Simulation summary

| Crystal | Symmetry | Case | Theory | Remark | Result | measured |
|---|---|---|---|---|---|---|
| NaCl3 | R-3m | - | vdW-DF-cx | - | m_e* 0.71 m_0 | - |
| anatase TiO2 | I41/amd | -1% uniaxial strain along [100] | LAK | - | onset of the high-absorption region (α ≥ 10/μm) 3.347 eV; 589 nm reflectivity 19.64 %; refractive index at 589 nm 2.592; extinction coefficient at 589 nm 0.000; refractive index at 193 nm 1.952; extinction coefficient at 193 nm 1.025 | unstrained TiO2 (anatase, I41/amd): refractive index = 2.55 (in air) |
| MgCdHg2Se4 | Pmm2 | - | SCAN+rVV10 | - | formation energy from the elements -0.60 eV per atom | - |
| Mg2SiO4 | P-3m1, trigonal | uniaxial [1-100] strain of -2.25% | r2SCAN | - | atomic volume 10.3 Å³/atom | unstrained Mg2SiO4 (Pnma): volume = 10.37 Å³/atom (298 K, diffraction) |
| Co3Bi | I4/mmm | - | r2SCAN | - | elastic constant C12 100.1 GPa; elastic constant C13 94.13 GPa; elastic constant C33 143.6 GPa; elastic constant C44 44.76 GPa; maximum local spin moment 1.732 Bohr magnetons; Poisson's ratio ν_H in the Hill approximation 0.392 | - |
| NiAs-type BaO | P6_3/mmc, hexagonal | pressurized to 12 GPa | PET-OMAD-S (machine-learned potential) | - | atomic volume 17.7 Å³/atom | - |
| PbSnCuSe3 | P21/m | - | PET-OMat-S (machine-learned potential) | - | atomic volume 25.8 Å³/atom | - |
| BaFe2As4O14 | C2/c, monoclinic | - | r2SCAN | not the ground state; doubtful | m_e* 4.95 m_0 | - |
| LaPt2Zn2 | I4/mmm, tetragonal | - | WC | - | computed band gap E_g 0.00 eV | - |
| Ag2HgSnSe3Te | Cm | - | PBEsol | - | a 8.716 Å; length of lattice vector b 8.580 Å; cell length c 7.483 Å; mass per unit volume 6.514 g/cm^3; average nearest-neighbor distance ⟨d_NN⟩ 2.617 Å; conventional unit cell angle β 125.0 ° | - |
| MgGa2Te4 | C2 | - | HSE06 | - | onset of the high-absorption region (α ≥ 10/μm) 2.665 eV; 589 nm reflectivity 26.84 %; refractive index at 589 nm 3.150; extinction coefficient at 589 nm 0.000; refractive index at 193 nm 1.689; extinction coefficient at 193 nm 2.376 | - |
| CrZn3Se4 | P-43m, cubic | non-spin-polarized | LDA | doubtful: it includes the strain energy of another functional's geometry | energy difference ΔE relative to the ferromagnetically initialised solution 1343 meV per Cr atom | - |
| Mn3Ga | Pm-3m, cubic | - | SevenNet-0 (machine-learned potential) | doubtful: the cell is unstable against strain in DFT | G_VRH 27.13 GPa; Hill-averaged Young's modulus 74.63 GPa; elastic constant C11 115.2 GPa; elastic constant C12 92.17 GPa; elastic constant C44 47.56 GPa; Poisson's ratio ν_H in the Hill approximation 0.375 | - |
| HfAlS2 | R-3m, rhombohedral | - | HSE06 | - | computed band gap E_g 0.00 eV | - |
| Rb4Al5In | Imm2 | -1% biaxial strain in the (001) plane | PBEsol | - | DOS within ~0.2 eV of E_F 0.100 states/eV per atom; energy difference ΔE with respect to the unstrained lattice 1.232 meV per atom; mean in-plane stress (negative in compression) -0.598 GPa | - |
| TiIrRhGa | I-4m2, tetragonal | - | r2SCAN+SOC | doubtful: it includes the strain energy of another functional's geometry | formation energy from the elements -0.91 eV per atom | - |
| RbTlZn2Bi2 | P-3m1, trigonal | - | PET-OMat-S (machine-learned potential) | without LO-TO splitting | top zone-centre optical mode 149 cm⁻¹ | - |
| gamma-MoC | P-6m2, hexagonal | uniaxial [1-100] strain of +2% | LDA | - | atomic volume 10.1 Å³/atom | - |
| Rb2CaZn2S4 | C2/m | - | revM11 | - | computed lowest direct band-gap energy E_dir 8.361 eV | - |
| V2Pt3Zn | P4/mmm, tetragonal | (110) plane strained biaxially by -0.8% | PET-OMat-S (machine-learned potential) | - | atomic volume 14.3 Å³/atom | - |
| Ni12SnSi3 | P4/mmm, tetragonal | - | HSE06 | - | computed band gap E_g 0.00 eV | - |
| Ga2SiSe | I-42d, tetragonal | +4.5% [100]/[001] shear strain | LDA | - | energy difference ΔE with respect to the unstrained lattice 6.435 meV per atom; shear stress τ 2.014 GPa | - |
| ScTiMn4 | P4/mmm, tetragonal | - | r2SCAN | doubtful | DOS within ~0.2 eV of E_F 1.002 states/eV per atom; degree of spin polarisation around E_F -21.53 %; maximum local spin moment 3.174 Bohr magnetons | - |
| Sc3AsS3 | Cm, monoclinic | - | evGW0@r2SCAN | - | computed lowest direct band-gap energy E_dir 3.711 eV; median energy of optical transitions 6.597 eV | - |